First-principles data

Within r2SCAN, a nanosheet of InGaSSe (-1% in-plane biaxial strain) is found to have a reciprocal of the direction-averaged inverse hole effective mass of 3.064 m_0, a strain energy Es of 2.046 meV/atom and a mean in-plane 2D stress (positive = tensile) of -0.973 N/m.

Within r2SCAN+SOC, Pb3SnTi2O9 (space group Cm) (-1% uniaxial deformation along [010]) is found to have a reciprocal of the direction-averaged inverse hole effective mass of 0.634 m_0, a strain energy Es of 0.301 meV/atom and a σ (uniaxial, tension positive) of -0.954 GPa.

ordered W0.5Mo0.5Te2 (space group P-6m2) ([1-100], [0001] shear strain component = +2.4%) was studied in rev-vdW-DF2 (remark: doubtful), where its reciprocal of the direction-averaged inverse hole effective mass equals 1.424 m_0.

Within WC, NaCuS (space group P4/nmm) is found to have a reciprocal of the direction-averaged inverse hole effective mass of 0.280 m_0.

Within LAK, GeBi2Sb2Te7 (space group P3m1) is found to have a reciprocal of the direction-averaged inverse hole effective mass of 0.047 m_0.

Within PBE+D3(BJ), CsCl-type CsBr (pressurized to 3 GPa) is found to have a reciprocal of the direction-averaged inverse hole effective mass of 0.915 m_0.

Within r2SCAN, MgCr2O4 (space group I41/amd) is found to have a reciprocal of the direction-averaged inverse hole effective mass of 2.218 m_0 and a largest on-site spin moment of 2.834 Bohr magnetons. Measurements on it find an ordered moment of 1.63 μB (for Cr, neutron powder diffraction).

wurtzite AlN (space group P63mc) ((10-10)-plane biaxial strain: +1%) was studied in MS2, where its reciprocal of the direction-averaged inverse hole effective mass equals 0.642 m_0.